Formula; Space group; Case; measured; Theory; Remark; Result
SrLa2S2F4; I4/mmm; +0.5% biaxial strain in the (001) plane; -; DFT-r2SCAN; without LO-TO splitting; highest zone-center phonon frequency 378 cm-1
BeZnTe2; Pmn21; +2.4% uniaxial strain along [001], other dimensions held; -; r²SCAN0; -; calculated smallest direct gap 3.653 eV
triclinic Au4S4IBr3; P1; -; -; rVV10; -; calculated band gap 0.26 eV
L12 ZnPt3; Pm-3m; on the lattice of MnPt3; -; r²SCAN+rVV10; -; "density of states within about 0.2 eV of the Fermi level 0.832 states/eV per atom; mean Fermi velocity 4.648 10⁵ m/s"
orthorhombic LaYPt2 intermetallic; Amm2; +1.6% biaxial strain parallel to (001); -; DFT-r2SCAN; -; "longest distance from Y to its first shell of neighbours 3.068 Å; strain normal to the (001) plane -1.657 %"
MoWPt8; P4/m; -; -; OFR2; -; formation energy -0.28 eV/atom
tetragonal BaMgHfSe4 (barium magnesium hafnium selenide); P4/nbm; -; -; PET-OMAD-S+D3(BJ) (machine-learned potential); -; "elastic constant C44 5.23 GPa; Poisson's ratio (Hill average) 0.325; longitudinal speed of sound in a polycrystal 2.847 km/s; transverse speed of sound in a polycrystal 1.449 km/s; elastic Debye temperature 157.0 K"
trigonal TaMo5 intermetallic; P-3m1; -; -; DFT-HSE06; -; calculated band gap 0.00 eV
tetragonal ZnLaPt intermetallic; P4/nmm; -; -; DFT-PBEsol; -; formation energy -0.80 eV/atom
hexagonal CuS (copper sulfide); P6_3mc; +2.4% biaxial strain parallel to (0001); -; PET-OMat-S (machine-learned potential); -; "energy relative to the unstrained cell 6.975 meV/atom; mean in-plane stress, positive in tension 2.675 GPa"
trigonal NaCaScF6 (sodium calcium scandium fluoride); P3; -; -; SevenNet-0 (machine-learned potential); -; "shear modulus (Hill average) 43.18 GPa; Young's modulus (Hill average) 111.1 GPa; elastic constant C11 146.1 GPa; elastic constant C12 57.59 GPa; elastic constant C13 60.69 GPa; elastic constant C33 131.6 GPa"
LiLaCoCu; C2; -; -; vdW-DF3-opt2; -; density of states within about 0.4 eV of the Fermi level 0.593 states/eV per atom
rhombohedral Al2CO; R-3m; +1.5% biaxial strain parallel to (10-10); -; DFT-r2SCAN; -; "energy relative to the unstrained cell 5.890 meV/atom; mean in-plane stress, positive in tension 6.403 GPa"
tetragonal SiC; P4_2/mnm; -; SiC (R3m): volume 10.35 Å³/atom (diffraction); EDIP (force field); -; volume 11.3 Å³/atom
fluorite CaF2; -; -; shear modulus 42.7 GPa (298 K, ultrasonic pulse superposition), Young's modulus 111 GPa (polycrystal, conventional grain size), C11 164.4 GPa (single crystal, 293 K, ultrasonic), C12 45 GPa (cubic, single crystal, 298 K), C44 33.8 GPa (298 K, ultrasonic pulse superposition), Poisson's ratio 0.29 (fluorite, isotropic polycrystal average); DFT-PBEsol; -; "shear modulus (Hill average) 42.11 GPa; Young's modulus (Hill average) 108.9 GPa; elastic constant C11 166.4 GPa; elastic constant C12 48.14 GPa; elastic constant C44 33.47 GPa; Poisson's ratio (Hill average) 0.293"
tetragonal Al2GaBN4; I-4; -; -; HSE06+BSE; -; refractive index at 589 nm with excitons 2.284